Calculated properties

HISS predicts that neutral V_Cl in a sheet of CaPb₂O₂Cl₂ (35 atoms/cell) has a computed maximum bandgap in the neighbourhood of the Fermi energy of 2.868 eV, a computed E_LUMO − E_HOMO of 1.193 eV, a net spin magnetisation per cell of 1 μ_B and a largest atomic spin magnetic moment of 0.100 μ_B. r²SCAN+D4 predicts that neutral V_Al (site 2 of 3) in ordered In₀.₂₅Ga₀.₂₅Al₀.₅P [P4̄m2] (32 atoms/cell) has a computed maximum bandgap in the neighbourhood of the Fermi energy of 0.531 eV and a computed E_LUMO − E_HOMO of 0.000 eV. r2SCAN meta-GGA predicts that As_S (next to 1 Hf, 1 Sn and 1 Zr) in ordered Hf₀.₅Zr₀.₅SnS₄ [C2/m] (1-in-32 replacement) has a computed maximum bandgap in the neighbourhood of the Fermi energy of 0.375 eV and a computed E_LUMO − E_HOMO of 0.375 eV. DFT (PBEsol) gives neutral V_As (4-fold site) in CsMg₂Cd₂As₃ [Pmmm] (32 atoms/cell) a computed maximum bandgap in the neighbourhood of the Fermi energy of 0.540 eV and a computed E_LUMO − E_HOMO of 0.000 eV. HSE06 hybrid DFT predicts that Al_Ge (site 7 of 7) in ordered Ge₀.₈₇₅Si₀.₁₂₅ [Pm] (1-in-28 replacement) has a computed maximum bandgap in the neighbourhood of the Fermi energy of 0.365 eV and a computed E_LUMO − E_HOMO of 0.000 eV. HSEsol gives Ga_Si (site 1 of 4) in TiSi₂C₃ [Cm] (1-in-16 replacement) a computed maximum bandgap in the neighbourhood of the Fermi energy of 1.272 eV, a computed E_LUMO − E_HOMO of 0.810 eV, a net spin magnetisation per cell of 1 μ_B and a largest atomic spin magnetic moment of 0.368 μ_B. r2SCAN meta-GGA gives Ge substituting for V in HfV2O7 [Pa-3] (1 in 8) a computed maximum bandgap in the neighbourhood of the Fermi energy of 2.849 eV and a computed E_LUMO − E_HOMO of 0.000 eV. r²SCAN+D3(BJ)-ATM gives CuSO₄ [Pnma] (remark: not the ground state) a computed maximum bandgap in the neighbourhood of the Fermi energy of 3.155 eV and a computed E_LUMO − E_HOMO of 0.736 eV. SCAN0 gives Br_Cl in LiH₃N₃C₃O₃Cl [R3m] (1-in-4 replacement) a computed maximum bandgap in the neighbourhood of the Fermi energy of 7.075 eV and a computed E_LUMO − E_HOMO of 7.075 eV. HSE06+D3(BJ) gives neutral Ga_Se (site 2 of 4) in ordered In₀.₇₅Ga₀.₂₅Se₀.₅S₀.₅ [P3m1] (48 atoms/cell) a computed maximum bandgap in the neighbourhood of the Fermi energy of 0.837 eV and a computed E_LUMO − E_HOMO of 0.000 eV. HSEsol gives N substituting for O (site 4 of 5) in BaSrTa2O7 [Immm] (1 in 28) a computed maximum bandgap in the neighbourhood of the Fermi energy of 2.308 eV, a computed E_LUMO − E_HOMO of 2.308 eV, a net spin magnetisation per cell of 1 μ_B and a largest atomic spin magnetic moment of 0.669 μ_B. rVV10 predicts that neutral Mo_W (site 1 of 2) in W₂MoTe₆ [P3m1] (36 atoms/cell) has a computed maximum bandgap in the neighbourhood of the Fermi energy of 0.782 eV and a computed E_LUMO − E_HOMO of 0.782 eV. DD-r²SCANH gives Ga7P3As4 [Imm2] a computed maximum bandgap in the neighbourhood of the Fermi energy of 1.946 eV and a computed E_LUMO − E_HOMO of 1.946 eV. Experiment gives undoped AgInO2 (α, delafossite, R-3m) a band gap of 1.92 eV. DFT-LDA gives Lu_In in delafossite AgInO₂ [R3̄m] (1-in-7 replacement) a computed maximum bandgap in the neighbourhood of the Fermi energy of 0.571 eV and a computed E_LUMO − E_HOMO of 0.571 eV. PBEsol+D3(BJ) gives neutral V_Se (next to 4 Zn) in Be₂CdZn₂Se₅ [R3m] (40 atoms/cell) a computed maximum bandgap in the neighbourhood of the Fermi energy of 1.075 eV and a computed E_LUMO − E_HOMO of 1.075 eV. HSE06 hybrid DFT gives O_N (site 2 of 8) in ordered In₀.₃₇₅Ga₀.₁₂₅Al₀.₅N [P3m1] (1-in-32 replacement) a computed maximum bandgap in the neighbourhood of the Fermi energy of 1.312 eV and a computed E_LUMO − E_HOMO of 0.000 eV. HISS predicts that CdSn₃Se₄ [R3̄m] has a computed maximum bandgap in the neighbourhood of the Fermi energy of 0.283 eV and a computed E_LUMO − E_HOMO of 0.283 eV. B3PW91 gives Rb₂ReCl₆ [Fm3̄m] (remark: not the ground state; doubtful: a hybrid seldom loses a moment, so this one has probably kept a false state from its start) a computed maximum bandgap in the neighbourhood of the Fermi energy of 0.994 eV, a computed E_LUMO − E_HOMO of 0.994 eV and a largest atomic spin magnetic moment of 0.000 μ_B. DFT-LDA predicts that neutral Cd_Sb in CdSbSe₂I [C2/m] (30 atoms/cell) has a computed maximum bandgap in the neighbourhood of the Fermi energy of 1.227 eV and a computed E_LUMO − E_HOMO of 0.000 eV. HSE06 hybrid DFT gives neutral V_Sc (site 4 of 4) in Sc₄InGaN₆ [Pmm2] (24 atoms/cell) (remark: doubtful: the moment doesn't fit the electron count, so bands are partly filled on this k-mesh) a computed maximum bandgap in the neighbourhood of the Fermi energy of 1.620 eV, a computed E_LUMO − E_HOMO of 0.000 eV, a net spin magnetisation per cell of 0.500 μ_B and a largest atomic spin magnetic moment of 0.298 μ_B. HSE06 hybrid DFT gives SiGe₂N₄ [P2₁/m] a computed maximum bandgap in the neighbourhood of the Fermi energy of 4.521 eV and a computed E_LUMO − E_HOMO of 4.521 eV. HSE06 hybrid DFT predicts that Ge_Sb (site 5 of 7) in In₄Al₃Sb₇ [Cm] (1-in-21 replacement) (remark: doubtful: the k-mesh, or the interpolation on it, may be too coarse) has a computed maximum bandgap in the neighbourhood of the Fermi energy of 0.956 eV. r2SCAN meta-GGA predicts that Cs₂PtF₄Cl₂ [I4/mmm] has a computed maximum bandgap in the neighbourhood of the Fermi energy of 2.288 eV and a computed E_LUMO − E_HOMO of 2.288 eV. In experiments on Bi2OS2 (P4/nmm), the optical gap is 0.99 eV (from a Tauc plot that assumes a direct transition, at an unstated temperature, by diffuse reflectance, on a powder). PBE0+SOC gives neutral V_S (9-fold site) in Bi₂OS₂ [Cmc2₁] (30 atoms/cell) a computed maximum bandgap in the neighbourhood of the Fermi energy of 1.299 eV and a computed E_LUMO − E_HOMO of 1.299 eV. HSE06+D3(BJ) gives Br_S in MoSTe [Pnma] (1-in-8 replacement) a computed maximum bandgap in the neighbourhood of the Fermi energy of 0.897 eV and a computed E_LUMO − E_HOMO of 0.000 eV. DD-RSH-CAM predicts that neutral V_O in Cd₂OS [Cmc2₁] (32 atoms/cell) has a computed maximum bandgap in the neighbourhood of the Fermi energy of 1.982 eV and a computed E_LUMO − E_HOMO of 1.982 eV. Experimentally, undoped AgGaO2 (β, cristobalite structure, Pna21) has a band gap of 2.18 eV. HSE06 hybrid DFT predicts that Se substituting for O (3-fold site) in AgGaO2 [Pna21] (1 in 16) has a computed maximum bandgap in the neighbourhood of the Fermi energy of 1.171 eV and a computed E_LUMO − E_HOMO of 1.171 eV. SCAN+rVV10 gives Ga₅Al₂P₅As₂ [Cm] a computed maximum bandgap in the neighbourhood of the Fermi energy of 1.667 eV and a computed E_LUMO − E_HOMO of 1.667 eV. In the lab, undoped Th3N4 (R-3m) shows a band gap of 1.7 eV. HSE06 hybrid DFT predicts that neutral V_Th (4-fold site) in Th₃N₄ [R3̄m] (28 atoms/cell) has a computed maximum bandgap in the neighbourhood of the Fermi energy of 2.627 eV and a computed E_LUMO − E_HOMO of 0.000 eV. HSE06 hybrid DFT gives ScAuOSe [P21] a computed maximum bandgap in the neighbourhood of the Fermi energy of 2.152 eV and a computed E_LUMO − E_HOMO of 2.152 eV. r2SCAN meta-GGA gives Ni_Ag in AgBC₄N₄ [P4̄3m] (1-in-4 replacement) (remark: doubtful: the cell's symmetry or starting geometry may have kept it from a lower structure) a computed maximum bandgap in the neighbourhood of the Fermi energy of 2.438 eV and a computed E_LUMO − E_HOMO of 0.000 eV. HSE06 hybrid DFT predicts that Ga2Al2P3Sb [Amm2] has a computed maximum bandgap in the neighbourhood of the Fermi energy of 0.897 eV and a computed E_LUMO − E_HOMO of 0.897 eV.